Simulation summary

Crystal  Space group  System  experiment  Method  Remark  Result
orthorhombic InGa3Sb3As  Amm2  -  -  GGA-PBEsol  -  volume 28.6 Å³/atom
orthorhombic Pb2SnSeTe2  Imm2  -0.8% biaxial strain in the (010) plane  -  r²SCAN  -  volume 32.0 Å³/atom
tetragonal BaCaZr2O6  P4/mmm  -  -  SevenNet-l3i5 (machine-learned potential)  -  volume 14.9 Å³/atom
beta-K2Hg3Ge2S8  -  -  a = 9.595, b = 8.361, c = 9.664 Å (single crystal, 293 K, single-crystal X-ray diffraction, on the paper's own axes); K2Hg3Ge2S8 (α, orthorhombic, Aea2): density 4.674 g/cm³ (X-ray density)  GGA-PBEsol  -  lattice constant a 9.621 Å; lattice constant b 8.347 Å; lattice constant c 9.665 Å; density 4.641 g/cm³; mean distance to the nearest neighbour 2.385 Å; β of the conventional cell 94.25 °
hexagonal CdIn2GeO6  P-6m2  at 5 GPa  -  GGA-PBE  -  lattice constant a 3.504 Å; lattice constant c 12.33 Å; density 6.468 g/cm³; mean distance to the nearest neighbour 1.999 Å; shortest distance from Ge to its first shell of neighbours 1.789 Å; longest distance from Ge to its first shell of neighbours 2.023 Å
tetragonal MgSnGe2O4  I4mm  -  -  HSE  -  computed band gap 1.64 eV
GeSi7  Pm  -  -  GFN1-xTB (tight binding)  -  transverse speed of sound in a polycrystal 4.150 km/s; elastic Debye temperature 488.8 K
orthorhombic V3B4  Immm  -1.6% biaxial strain in the (001) plane  unstrained V3B4 (Immm): volume 8.52 Å³/atom (diffraction)  LDA  -  volume 7.9 Å³/atom
cubic AuInCo4Se8  F-43m  -  -  MACE-MPA-0 (machine-learned potential)  -  bulk modulus 80 GPa
CaCu5-type GdCo5  -  -  -  r²SCAN  -  density of states within about 0.2 eV of the Fermi level 1.261 states/eV per atom; spin polarisation near the Fermi level -75.53 %; largest spin moment on one atom 6.602 μB
orthorhombic HfTiNbN3  Cmmm  -  -  GGA-PBEsol  -  density 9.567 g/cm³; mean distance to the nearest neighbour 2.170 Å; lattice constant a 4.374 Å; lattice constant b 13.12 Å; lattice constant c 4.371 Å
orthorhombic GaInPSb  Pmm2  -  -  PET-OMAD-S (machine-learned potential)  without LO-TO splitting  top optical phonon 298 cm-1